DFT results

| Compound | Space group | Functional | Result | experiment |
|---|---|---|---|---|
| Tl2NiF4 | I4/mmm | r2SCAN+rVV10 | density 8.07 g cm⁻³; energy above the convex hull of competing phases -9 meV atom⁻¹; cohesive energy per atom 3.98 eV atom⁻¹ | - |
| Cr$_3$Cs$_2$SbTe$_2$ | Amm2, No. 38 | r2SCAN | density 4.99 g cm⁻³; energy above the convex hull of competing phases 89 meV atom⁻¹; cohesive energy per atom 2.89 eV atom⁻¹ | - |
| purple plague (Al$_2$Au) | Fm$\bar{3}$m, No. 225 | r2SCAN | formation energy -0.5 eV atom⁻¹ | formation enthalpy = -30.2 kcal/mol (298 K) |
| CuHgITe | Pmc2$_1$, No. 26 | r2SCAN+rVV10 | net spin moment 0.0 μB/atom | - |
| AgCs$_2$S$_4$Ta | F222, No. 22 | HSE06 | computed energy gap 3.4 eV | - |
| CuFeO$_3$SSr$_2$ | P4/nmm, No. 129 | a test of r2SCAN's magnetic order (no splitting calculated) | average altermagnetic splitting ⟨ΔE⟩ from HSE06 0.000 eV | - |
| CdP$_2$ | Pna2$_1$, No. 33 | PBE | cell volume per atom 24 Å^3/atom | volume = 23.07 Å³/atom (diffraction) |
| LaTe$_2$Tl | P6$_3$/mmc, No. 194 | r2SCAN | computed energy gap 1.6 eV | - |
| LaFeMoO6 | C2/m | r2SCAN+U | density 5.46 g cm⁻³; energy above the convex hull of competing phases 49 meV atom⁻¹ | - |
| Fe$_3$Rh | R$\bar{3}$m, No. 166 | r2SCAN | density 8.85 g cm⁻³; energy above the convex hull of competing phases 69 meV atom⁻¹; cohesive energy per atom 4.96 eV atom⁻¹; total density of states (TDOS) at E$_F$ 0.37 per eV per atom | - |
| CoIrTa | P6$_3$/mmc, No. 194 | the learned potential PET-OMATPES, at its own relaxed structure and not DFT's | volume of the structure optimised with an ML potential alone 13.84 Å^3/atom; MLIP formation energy of the MLIP-relaxed structure -0.463 eV atom⁻¹; energy above the convex hull after relaxation with a machine-learned potential alone -22 meV atom⁻¹ | - |
| glaserite-type K$_3$O$_8$V$_2$Y | - | DD-r2SCANH with spin-orbit coupling | computed energy gap 6.7 eV | - |
| H$_5$P$_3$Si$_2$ | R3, No. 146 | HSE06 | computed minimum direct band gap 4.28 eV | - |
| K$_2$O$_3$Tc | C2/m, No. 12 | r2SCAN | computed energy gap 1.7 eV | - |
| NaMgPO$_4$·H$_2$O | Pmn2$_1$, No. 31 | r2SCAN | high-frequency dielectric constant ε$_∞$ (r2SCAN) 2.42 | - |
| BiNaTl$_2$ | F$\bar{4}$3m, No. 216 | r2SCAN | cell volume per atom 30 Å^3/atom | - |